First-principles data

Task: estimate the DFT-PBEsol result for Sr2TiRuO6 (I4/m) (under an applied pressure of 20 GPa).
Answer: density of electronic states g(E) within roughly 0.2 eV on either side of the Fermi level 0.348 states/eV per atom, spin polarization P close to the Fermi level -18.07 % and maximum atom-resolved spin moment 0.959 μ_B

Q: What does hybrid DFT (HSE06) give for YScIn2N4 (C2/m) (+2.4% isotropic strain within the (001) plane)?
A: The calculated E_gap is 2.6 eV.

Q: What does DFT (r2SCAN) give for ZrV3C2N2 (Pmmm)?
A: The mean atomic volume is 10 Å³ per atom.

Q: What does DFT (r2SCAN) give for MgGeN2 (R-3m) (+3% biaxial strain in the (10-10) plane, other dimensions held)?
A: The average nearest-neighbor distance ⟨d_NN⟩ is 2.085 Å, the shortest Ge–neighbor distance in the first coordination shell is 2.034 Å and the longest Ge–neighbour distance in the first coordination sphere is 2.084 Å.

Q: What does DFT (r2SCAN) give for Na2InYI6 (R3) (in the unit cell of Na2InBiI6)?
A: The lowest optical-branch frequency at the BZ center (negative for an imaginary mode) is 31.21 1/cm.

Measurements on unstrained NiMoO4 (P2/c) find a highest zone-centre phonon of 852 cm⁻¹ (polycrystal, 295 K, Raman spectroscopy).
Q: What does hybrid DFT (HSE06) give for wolframite-type NiMoO4 (P2/c) (-2% biaxial strain in the (001) plane) (remark: not the ground state; without LO-TO splitting)?
A: The highest optical phonon frequency at Γ is 913 1/cm.

Task: estimate the DFT-PBEsol result for TaWMo2N4 (P-3m1) (at 12 GPa).
Answer: electrical resistivity at 300 K 12 μΩ·cm

Q: What does DFT-PBEsol give for SrBi2ZrO6 (R3) (at 4 GPa)?
A: The total (electronic + ionic) dielectric constant is 32.

Task: estimate the HSE06+D3(BJ) result for KGaSSe (R3m).
Answer: E_f -1.0 eV/atom

Task: estimate the B1WC result for CaCdAsH (P63mc).
Answer: mean atomic volume 20 Å³ per atom

Q: What does DFT-PBEsol give for ecandrewsite (ZnTiO3) (uniaxial strain ε = +0.75% along [0001])?
A: The mean atomic volume is 10 Å³ per atom.

Task: estimate the DFT (LDA) result for Mg2TeF2 (I4/mmm).
Answer: calculated E_gap 0.0 eV